{"compound": "CaSrSTe", "space_group": "R3m", "method": "optB88-vdW", "calculated E_g (direct) [eV]": 2.447}
{"compound": "Cs₂PoBrCl₅", "space_group": "I4mm", "system": "+1% biaxial strain in the (100) plane", "method": "TASK", "calculated E_g (direct) [eV]": 4.350}
{"compound": "3R-WS₂", "space_group": "R3m", "system": "+1.5% shear strain between [1-100] and [11-20]", "method": "DD-PBE0", "calculated E_g (direct) [eV]": 2.281, "experiment": "unstrained WS2 (3R, R3m): smallest direct gap = 2.06 eV (77 K, A exciton transition energy, exciton binding not added)"}
{"compound": "MgZn2Te3", "space_group": "Cmc21", "method": "CAM-B3LYP", "calculated E_g (direct) [eV]": 5.058}
{"compound": "stannite Cu₂ZnSiTe₄", "method": "GGA-PBEsol", "calculated E_g (direct) [eV]": 0.259, "experiment": "band gap = 1.47 eV (tetragonal)"}
{"compound": "LiHfNO", "space_group": "P6̄m2", "method": "HSE", "calculated E_g (direct) [eV]": 3.094}
{"compound": "KLiMg₃O₄", "space_group": "Cm", "method": "HSE", "calculated E_g (direct) [eV]": 5.095}
{"compound": "HfPbO4", "space_group": "Pmmm", "system": "on the lattice of HfSnO4", "method": "GGA-PBEsol", "calculated E_g (direct) [eV]": 0.937}
{"compound": "ordered SrTe₀.₂₅Se₀.₇₅", "space_group": "R3̄m", "method": "RS-DDH+SOC", "calculated E_g (direct) [eV]": 3.408}
{"compound": "CdHgTeSe", "space_group": "Cm", "method": "HSE", "calculated E_g (direct) [eV]": 0.544, "harmonic mean of the directional hole effective masses [mₑ]": 0.126}
{"compound": "Al₂BAs₃", "space_group": "I4̄m2", "system": "-0.75% biaxial strain in the (001) plane", "method": "DSH", "calculated E_g (direct) [eV]": 1.665}
{"compound": "Zn₃Ga₂Se₆", "space_group": "R3", "method": "DD-r²SCANH", "calculated E_g (direct) [eV]": 2.619}
{"compound": "LiAuMoO4", "space_group": "I-4", "method": "HSE", "calculated E_g (direct) [eV]": 3.391}
{"compound": "Li₃NbO₄", "space_group": "I4/mmm", "system": "at 3 GPa", "method": "DSH", "calculated E_g (direct) [eV]": 3.594}
{"compound": "M'-type YTaO₄", "system": "+3% shear strain between [010] and [100]", "method": "GGA-PBEsol", "calculated E_g (direct) [eV]": 4.403, "experiment": "unstrained YTaO4 (C2/c): band gap = 5.0 eV (transmittance)"}
{"compound": "Ba₂Ag₂S₂Se", "space_group": "C2/m", "system": "-1.5% biaxial strain in the (001) plane", "method": "GGA-PBEsol", "calculated E_g (direct) [eV]": 1.116}
{"compound": "Ga₇P₃As₃Sb", "space_group": "R3m", "system": "+2.4% uniaxial strain along [0001], other dimensions held", "method": "r²SCANh", "calculated E_g (direct) [eV]": 0.479, "strain energy per atom [meV atom⁻¹]": 6.406, "uniaxial tensile stress (negative in compression) [GPa]": 3.789}
{"compound": "FeB₂", "space_group": "Pnma", "system": "at 15 GPa", "method": "PBE0", "calculated E_g (direct) [eV]": 2.086}
{"compound": "ordered Si₀.₅Sn₀.₅", "space_group": "P6̄m2", "method": "DFT-LDA", "remark": "doubtful: the gap is so narrow that the bands may be crossed or inverted", "calculated E_g (direct) [eV]": 0.127}
{"compound": "SbNS₂Cl₆", "space_group": "Immm", "system": "at 2 GPa", "method": "rVV10", "calculated E_g (direct) [eV]": 0.733}
{"compound": "ordered In₀.₂₅Al₀.₇₅As", "space_group": "I4̄2m", "method": "LAK", "calculated E_g (direct) [eV]": 2.192}
{"compound": "KAu2PSe4", "space_group": "I222", "system": "at 6 GPa", "method": "r²SCAN+D3(BJ)", "calculated E_g (direct) [eV]": 0.263}
{"compound": "RbAgC₂", "space_group": "P4/mmm", "method": "optB88-vdW", "calculated E_g (direct) [eV]": 2.779}
{"compound": "Ga₆AlAsSb₆", "space_group": "Imm2", "system": "+0.5% uniaxial strain along [100]", "method": "r²SCAN+SOC", "calculated E_g (direct) [eV]": 0.397}